Calculated properties

Formula & Symmetry & System & Functional & Remark & Result & expt. \\
\hline
FeNi$_{2}$O$_{3}$ & No. 164 & (10-10) plane strained biaxially by +0.8% & SevenNet-l3i5 (machine-learned potential) & not the ground state & average volume per atom 9.9 Å³/atom & - \\
2H-copper gallium oxide & No. 194 & (0001) plane strained biaxially by +3% & HSEsol & - & calculated lowest direct band-gap energy E$_{dir}$ 3.566 eV & CuGaO2 (Pna21): optical gap = 1.47 eV (at an unstated temperature, by diffuse reflectance, on a powder) \\
Gd$_{2}$RuMnO$_{6}$ & No. 225 & constrained to the La$_{2}$RuMnO$_{6}$ lattice & LDA & - & highest spin magnetic moment among all atomic sites 6.767 μ_B & - \\
PbTiO2S & P4mm & at 5 GPa & PBE & - & average volume per atom 16.2 Å³/atom & - \\
GeSi$_{11}$ & No. 21 & - & PET-OMat-S (machine-learned potential) & - & enthalpy of formation 0.32 eV atom⁻¹ & - \\
half-Heusler IrMnSb & No. 216 & (111) plane strained biaxially by +1.5% & PBEsol & - & lattice parameter along the a axis 6.060 Å; D$_{calc}$ 11.02 g/cc; ⟨d$_{NN}$⟩ 2.595 Å; shortest bond length from Mn to its first coordination sphere 2.586 Å; distance from Mn to its farthest first-shell neighbor 2.636 Å; out-of-plane strain ε$_{⊥}$ for the (111) orientation -1.559 % & unstrained IrMnSb (C1_b half-Heusler, F-43m): a = 6.164 Å (298 K) \\
Sr$_{2}$TiMnO$_{6}$ & No. 123 & constrained to the Ca$_{2}$TiMnO$_{6}$ lattice & PBEsol & - & highest spin magnetic moment among all atomic sites 2.544 μ_B & - \\
W$_{2}$Sn$_{2}$S$_{3}$Se$_{5}$ & No. 156 & at 8 GPa & LDA & - & DOS near E$_{F}$ (about ±0.4 eV) 0.313 states/eV per atom & - \\